Calculated properties

DFT (r2SCAN) run on HfNiSi2 [P4/nmm] finished: volume = 15 Å³/atom
DFT (LDA) run on HfZr2TiO8 [Imm2] (remark: doubtful: it includes the strain energy of another functional's geometry) finished: formation energy = -3.7 eV/atom
r2SCAN+SOC run on HfTiSi [P4/nmm] finished: density of states within about 0.2 eV of the Fermi level = 0.794 states/eV per atom
MACE-MPA-0 (machine-learned potential) run on HfMoB4 [Immm] (remark: without LO-TO splitting) finished: highest zone-center phonon = 823 cm-1
DFT (PBEsol) run on HfPd2Si2 [I4/mmm] finished: formation energy = -0.8 eV/atom
PBEsol+D3 run on rhombohedral Mg2AsH [R-3m, no. 166] finished: calculated band gap = 1.7 eV
DFT (PBEsol) run on trigonal Pt2Al3 [P-3m1, no. 164] finished: resistivity times mean free path, ρλ (along c) = 27.85 10⁻¹⁶ Ω m²
DFT (r2SCAN) run on Cu2PdZn4 [I4/mmm], on the lattice of Ir2PdZn4 finished: density of states within about 0.2 eV of the Fermi level = 0.361 states/eV per atom
SevenNet-0 (machine-learned potential) run on tetragonal Hf4Ni [I4/m, no. 87], at 6 GPa finished: lowest optical phonon at the zone centre (negative if imaginary) = 47.15 cm⁻¹
vdW-DF-cx run on tungstenite (WS2) [P6_3/mmc, no. 194], +0.75% uniaxial strain along [11-20] finished: volume = 18 Å³/atom [lab value: unstrained WS2 (P63/mmc): volume 17.68 Å³/atom (diffraction)]
MS0 run on monoclinic ordered In0.5Al0.25Ga0.25Se [Cm, no. 8] (remark: doubtful: it includes the strain energy of another functional's geometry) finished: formation energy = -0.6 eV/atom
hybrid DFT (HSE06) run on rhombohedral YZnAsO [R-3m, no. 166] finished: calculated band gap = 1.4 eV [lab value: YZnAsO (P4/nmm): band gap 1.9 eV (optical)]
DFT (PBEsol) run on rhombohedral GaAl2Ge [R3m, no. 160] finished: resistivity times mean free path, ρλ (in the basal plane) = 12.67 10⁻¹⁶ Ω m², resistivity times mean free path, ρλ (along c) = 12.64 10⁻¹⁶ Ω m²
PET-OMAD-S (machine-learned potential) run on hexagonal CuAgBi [P6_3mc, no. 186] (remark: doubtful: it relaxed to a cell whose proportions differ from the given one's by over 8%) finished: bulk modulus = 50 GPa
mBJ run on orthorhombic ordered Ga0.4Al0.6N [Imm2, no. 44] finished: electron effective mass = 0.30 m_e
DFT (r2SCAN) run on rhombohedral Zr2PdAl3 [R-3m, no. 166] finished: volume = 17 Å³/atom
rev-vdW-DF2 run on rhombohedral YTlSe3 [R3m, no. 160] finished: formation energy = -1.0 eV/atom
mBEEF run on hexagonal HfZrCN [P-6m2, no. 187] finished: calculated band gap = 0.0 eV
DFT (PBEsol) run on tetragonal MgCrO4 [I4_1/amd, no. 141] (remark: doubtful: the cell is unstable against strain in DFT) finished: elastic constant C11 = 177.7 GPa, elastic constant C12 = 72.36 GPa, elastic constant C13 = 76.01 GPa, elastic constant C33 = 168.7 GPa, elastic constant C44 = -68.45 GPa
hybrid DFT (HSE06) run on cubic Pd3Zn [Pm-3m, no. 221], +1.5% biaxial strain in the (001) plane, other dimensions held finished: lowest optical phonon at the zone centre (negative if imaginary) = 119.0 cm⁻¹
DFT (r2SCAN) run on orthorhombic ordered Sn0.5Si0.5HfO4 [Cmmm, no. 65], on the lattice of SnGe2SiO8 finished: mean distance to the nearest neighbour = 1.812 Å, mean distance from the Hf site to its 6 nearest neighbours = 1.977 Å
DFT (PBEsol) run on tetragonal RuIrNi2Si8 [P4/mmm, no. 123] finished: bulk modulus = 174 GPa
DFT (PBEsol) run on orthorhombic LaCu2Zn2 [Fmmm, no. 69] finished: lattice constant a = 5.714 Å, lattice constant b = 5.763 Å, lattice constant c = 10.68 Å, density = 7.494 g/cm³, mean distance to the nearest neighbour = 2.596 Å, mean distance from Zn to its 4 nearest neighbours = 2.493 Å
r2SCAN+D3(BJ) run on trigonal ordered GaTe0.75Se0.25 [P3m1, no. 156], at 4.5 GPa finished: volume = 26 Å³/atom
PBEsol0 run on stannite Cu2ZnGeSe4, -1.2% uniaxial strain along [100] finished: volume = 21 Å³/atom [lab value: unstrained Cu2ZnGeSe4 (I-42m): volume 21.73 Å³/atom (diffraction)]
r2SCAN+D3(BJ) run on trigonal Sn4ZrS5Se5 [P3m1, no. 156] finished: density = 5.066 g/cm³, mean distance to the nearest neighbour = 2.627 Å, lattice constant a = 3.739 Å, lattice constant c = 30.35 Å, mean distance from the Sn site to its 6 nearest neighbours = 2.640 Å
DFT (r2SCAN) run on trigonal CaYNi2As2 [P-3m1, no. 164] finished: formation energy = -1.1 eV/atom
DFT (PBEsol) run on orthorhombic LiTiNO [Pmmn, no. 59] finished: formation energy = -2.1 eV/atom
DFT (r2SCAN) run on ScRuGe [P-62m] finished: density of states within about 0.2 eV of the Fermi level = 0.273 states/eV per atom
PBEsol on HSE06 bands + SOC run on rhombohedral SnZnS2 [R3m, no. 160] finished: electron mobility at 300 K (mean over directions) = 22.57 cm²/(V s), electron mobility at 300 K (in the basal plane) = 28.54 cm²/(V s), electron mobility at 300 K (along c) = 10.62 cm²/(V s), hole mobility at 300 K (mean over directions) = 38.19 cm²/(V s), hole mobility at 300 K (in the basal plane) = 17.08 cm²/(V s), hole mobility at 300 K (along c) = 80.41 cm²/(V s)
hybrid DFT (HSE06) run on hexagonal RhSb [P6_3/mmc, no. 194] finished: lowest optical phonon at the zone centre (negative if imaginary) = 107.1 cm⁻¹
hybrid DFT (HSE06) run on tetragonal ordered In0.4Ga0.4Al0.2As [I-4m2, no. 119] finished: electron effective mass = 0.06 m_e